First-principles data

With vdW-DF2, we obtain for a (100)-oriented Rb2NiCl5 surface (space group #107) (film 10.5 angstroms in thickness) a largest spin moment on one atom of 0.670 μB.

Calculations on UPd2S4 (space group #15) with r2SCAN meta-GGA yield a largest spin moment on one atom of 1.963 μB.

With DFT-LDA, we obtain for an atomically thin sheet of Mg2NiBr6 (space group #12) (thickness of 2 layers) a largest spin moment on one atom of 1.334 μB.

Calculations on a (10-10)-oriented CoO surface (space group #186) (film 7.0 angstroms in thickness) with PBEsol+SOC (remark: not the ground state) yield a largest spin moment on one atom of 2.131 μB and a largest orbital moment on one atom, in size of 0.130 μB.

Calculations on a (110)-oriented MnGa2O4 surface (space group #12) (film 14.3 angstroms in thickness) with HSE06 hybrid DFT (remark: not the ground state) yield a largest spin moment on one atom of 4.417 μB.

Calculations on melilite-type Ba2CoSi2O7 with LDA+U yield a largest spin moment on one atom of 2.710 μB.

With N12, we obtain for BiRuF6 (space group #148) a largest spin moment on one atom of 0.829 μB.

With DFT (PBEsol), we obtain for a (010)-oriented VRuO3 surface (space group #2) (film 4.2 angstroms in thickness) a largest spin moment on one atom of 0.000 μB.

With DFT-LDA, we obtain for Ca4IrO6 (space group #167) a largest spin moment on one atom of 0.557 μB. In experiments on it, the ordered moment is 0.42 μB (for Ir, 4 K, neutron powder diffraction).

Calculations on an atomically thin sheet of MnSnSe4 (space group #10) (thickness of 3 layers) with HSE06 hybrid DFT yield a largest spin moment on one atom of 3.773 μB.

With HISS, we obtain for CaNi2O5 (space group #63) (remark: not the ground state) a largest spin moment on one atom of 1.481 μB.

With DFT (PBEsol), we obtain for Li6CuB4O10 (space group #1) a largest spin moment on one atom of 0.605 μB.